Computed values

ordered W0.75Mo0.25N (#156) by AM05 => density of states within about 0.2 eV of the Fermi level 0.625 states/eV per atom
Br6PdSr (#148) by LDA+SOC => theoretical band gap 0.75 eV
GdVO4 (P4/nbm), -2% uniaxial strain along [110] by optB86b-vdW+U+SOC => largest spin moment on one atom 6.801 μB, largest orbital moment on one atom, in size 0.007 μB
MgPb2Sn2Te5 (Imm2) by HSE06 => theoretical smallest direct gap 0.905 eV
InPS3Se (#1), +1.5% [001] uniaxial strain by r2SCAN => energy relative to the unstrained cell 0.594 meV/atom, uniaxial stress, positive in tension 0.504 GPa
ordered Mg2In0.5Ga0.5SbN4 (#6) by r²SCAN+D3(BJ)-ATM => theoretical band gap 1.67 eV
CuFr2I6Mo (#225), pressurized to 0.5 GPa by HSE06 (remark: not the ground state) => lattice constant a 11.49 Å, density 5.982 g/cm³, mean distance to the nearest neighbour 3.082 Å, shortest distance from Cu to its first shell of neighbours 2.922 Å, longest distance from Cu to its first shell of neighbours 2.922 Å, change in volume -2.217 %
BrClH2O2Pb2 (#156) by PBEsol => static dielectric constant 17.6
Ni4RhTa (#216) by r2SCAN => formation energy -0.29 eV per atom
diyttrium carbide electride, (0001)-plane biaxial strain: +0.8% by HSE12s (remark: without LO-TO splitting) => highest zone-center phonon 395 cm⁻¹
ordered Mg0.4Zn0.6S0.2Se0.8 (#8) by r2SCAN => electron effective mass 0.17 electron masses
Ba3Sc2ZrO9 (P-3m1) by HSE06 => density of states within about 0.4 eV of the Fermi level 0.591 states/eV per atom
Cl6CsLi2Rh (#148) by DD-RSH-CAM => theoretical band gap 6.44 eV
CH2N4 (#1) by rVV10 => lattice constant c 4.935 Å, density 1.621 g/cm³, mean distance to the nearest neighbour 1.175 Å; vs lab value: a = 3.725, b = 4.773, c = 4.936 Å (293 K, X-ray diffraction, on the paper's own axes)
In2NiPd (#123) by PBEsol => lowest optical phonon at the zone centre (negative if imaginary) 46.71 cm⁻¹
CdMg2PbSSe2Te (#1) by HSE06 => theoretical band gap 2.28 eV
ordered Cd0.25Zn0.75Se (#160), +2.4% biaxial strain in (11-20), no Poisson relaxation by GW (G0W0 from r²SCAN) => theoretical band gap 1.75 eV; vs lab value: Cd0.25Zn0.75Se (alloy, F-43m): band gap = 2.46 eV (film, 15 K, photoluminescence)
Sn3Si6C (Imm2), +2% biaxial strain in the (001) plane by r2SCAN (remark: without LO-TO splitting) => highest zone-center phonon 468 cm⁻¹
Ta3Au (Pm-3n), on the lattice of Hf3Au by HSE06 => density of states within about 0.2 eV of the Fermi level 1.017 states/eV per atom
AsFSrZn (#129) by PET-OMAD-S (machine-learned potential) => volume 18.7 Å³ per atom
FeIr7 (#225), pressurized to 10 GPa by SevenNet-l3i5 (machine-learned potential) (remark: not the ground state; without LO-TO splitting) => highest zone-center phonon 203 cm⁻¹
AsB5PSb3 (#44), pressurized to 1 GPa by HISS+SOC => theoretical smallest direct gap 0.908 eV
YRuSi (P-6m2) by PBEsol (remark: without LO-TO splitting) => highest zone-center phonon 378 cm⁻¹
F6InSr (#225), at the lattice parameters of CaInF6 by LDA => density of states within about 0.2 eV of the Fermi level 1.489 states/eV per atom